Computed values

In the lab, SnTe (rock salt, Fm-3m) at ambient pressure shows a band gap of 0.18 eV. Within PBEsol, cubic SnTe (under 1.5 GPa pressure) is found to have a theoretical band gap E$_g$ of 0.00 eV.

Measurements on unstrained PdSb2 (Pa-3) find a band gap of 0 eV (a metal, no gap). Within PBE, pyrite-type PdSb$_2$ (in the unit cell of AuSb$_2$) is found to have a theoretical band gap E$_g$ of 0.00 eV.

When Al0.75Ga0.25N (alloy, wurtzite, P63mc) is measured, the band gap is 5.25 eV (film, 300 K, deep-UV photoluminescence). the gallium aluminum nitride GaAl$_3$N$_4$ (space group I-42m) was studied in PBEsol, where its theoretical band gap E$_g$ equals 3.28 eV.

When HfB2 (P6/mmm) at ambient pressure is measured, the band gap is 0 eV (a metal, no gap). AlB2-type HfB$_2$ (space group P6/mmm) (under 10 GPa pressure) was studied in PBEsol, where its theoretical band gap E$_g$ equals 0.00 eV.

In the lab, PdScSb (F-43m) shows a band gap of 0.23 eV. half-Heusler PdScSb was studied in GW (G₀W₀@PBEsol), where its theoretical band gap E$_g$ equals 0.45 eV.

antifluorite K$_2$Te ((001) plane strained biaxially by -2%) was studied in PBEsol, where its theoretical band gap E$_g$ equals 2.18 eV.

When In0.5Ga0.5N (alloy, wurtzite, P63mc) is measured, the band gap is 1.75 eV (film, 295 K, optical absorption). the indium gallium nitride InGaN$_2$ (space group P3m1) ((0001) plane strained biaxially by -2%) was studied in PBE, where its theoretical band gap E$_g$ equals 0.19 eV.

In the lab, BaSe (Fm-3m) shows a band gap of 3.6 eV. Within PBEsol, rock-salt BaSe (space group Fm-3m) is found to have a theoretical band gap E$_g$ of 1.78 eV.